Calculated properties

- Ca$_{3}$PN in Pnma, #62: r²SCAN bulk modulus 67 GPa
- Na$_{4}$Mo$_{3}$Te$_{5}$ in P2$_{1}$/c, #14: HSE calculated least direct gap 0.55 eV
- SrZn$_{3}$Te$_{4}$ in I$\bar{4}$2m, #121: r²SCAN volume 33.5 Å³/atom
- RaCuO2 in P4/mmm: r2SCAN+U net magnetic moment 0.00 μB/atom
- GeTa$_{2}$V$_{7}$S$_{18}$ in P$\bar{3}$m1, #164: r²SCAN volume 20.6 Å³/atom
- Ta$_{5}$Ni$_{21}$Pt$_{5}$Te$_{10}$ in I4, #79: r²SCAN volume 17.0 Å³/atom
- Sr$_{9}$Bi$_{2}$Te$_{6}$ in P$\bar{3}$1m, #162: r2SCAN+rVV10 volume 40.5 Å³/atom
- Y5Al3C4 in P4/mbm: r²SCAN volume 17.4 Å³/atom
- La$_{4}$Zn$_{2}$TaVO$_{12}$ in P$\bar{1}$, #2: HSE calculated least direct gap 3.11 eV, calculated band gap with spin-orbit coupling 3.11 eV
- LiCuF$_{6}$ in R$\bar{3}$, #148: r2SCAN+rVV10 formation energy -1.58 eV/atom
- CsLiO in P21/c: HSE calculated band gap 3.95 eV
- Pb$_{4}$Re$_{6}$O$_{19}$ in I23, #197: r²SCAN formation energy -1.62 eV/atom
- Mg3Se2S in Cc: DD-r2SCANH with spin-orbit coupling calculated band gap 4.77 eV
- Nb$_{6}$Tc$_{7}$Al(14$\bar{5}$0) in R$\bar{3}$, #148: r²SCAN surface energy 2.83 J/m2
- Ca$_{5}$B$_{3}$N$_{6}$ in Im$\bar{3}$m, #229: r2SCAN+rVV10 calculated band gap 0.00 eV
- NaNbSe$_{2}$ in P6$_{3}$/mmc, #194: r2SCAN+rVV10 volume 20.1 Å³/atom; vs lab value: volume = 20.10 Å³/atom (diffraction)